* CaMg2Sb2 (P-3m1, #164), +2% biaxial strain in the (0001) plane: PET-OMat-S (machine-learned potential) mean lattice thermal conductivity at 300 K 3.534 W/(m K), lattice thermal conductivity across the c axis at 300 K 3.640 W/(m K), lattice thermal conductivity along the c axis at 300 K 3.322 W/(m K), mean lattice thermal conductivity at 300 K with a single isotope of each element 3.566 W/(m K) [measured: unstrained CaMg2Sb2 (P-3m1): thermal conductivity = 4.55 W/(m K) (polycrystal, 295 K, laser flash)]
* Ba2ClN2 (C2/c, #15): hybrid DFT (HSE06) volume 23.7 Å³ per atom
* Cd2ZnO3 (Cc), at 2.5 GPa: DFT (r2SCAN) lattice constant a 5.909 Å, lattice constant b 10.43 Å, lattice constant c 5.853 Å, density 6.543 g/cm³, mean distance to the nearest neighbour 2.030 Å, shortest distance from Zn to its first shell of neighbours 1.953 Å
* Ba4Ge3O12Sn (P1, #1): DFT (PBEsol) hole mass (harmonic mean over directions) 2.812 m_e, shear modulus (Hill average) 23.20 GPa, Young's modulus (Hill average) 61.07 GPa, highest zone-centre vibration of the computed cell 770.8 cm⁻¹, energy of mixing from BaGeO3 and BaSnO3 in the P212121 structure 13.14 meV/atom, Poisson's ratio (Hill average) 0.316